tetragonal Li$_{2}$PtF$_{6}$ (space group No. 136) by optB86b-vdW -> calculated direct gap E$_{g}$,dir 2.556 eV
Cu2SiS3 (space group Imm2), (100) surface, 10.9 Å film by HSE06 -> calculated direct gap E$_{g}$,dir 1.751 eV; vs experimental value: bulk Cu2SiS3 (Cc): band gap = 2.56 eV (powder)
monoclinic In$_{2}$Ga$_{3}$P$_{4}$As (space group No. 8) by PBEsol -> calculated direct gap E$_{g}$,dir 0.765 eV
(11-20)-oriented rhombohedral Al$_{5}$PSb$_{4}$ surface (space group No. 160), 8.5 Å thick layer by HSE06 -> calculated direct gap E$_{g}$,dir 1.750 eV
MgF2, (110) film, about 10 Å thick, with Br for the outermost F by GW (G0W0@PBEsol) -> calculated direct gap E$_{g}$,dir 4.464 eV
(11-20)-oriented rhombohedral Cd$_{2}$Zn$_{2}$Se$_{3}$Te surface (space group No. 160), 8.4 Å thick layer by r2SCAN -> calculated direct gap E$_{g}$,dir 1.854 eV
cubic TiIrZnGa (space group No. 216) by HISS+SOC -> calculated direct gap E$_{g}$,dir 1.143 eV
Li2PbO3 (space group C2/c), (010) surface, 13.9 Å film by LDA -> calculated direct gap E$_{g}$,dir 1.221 eV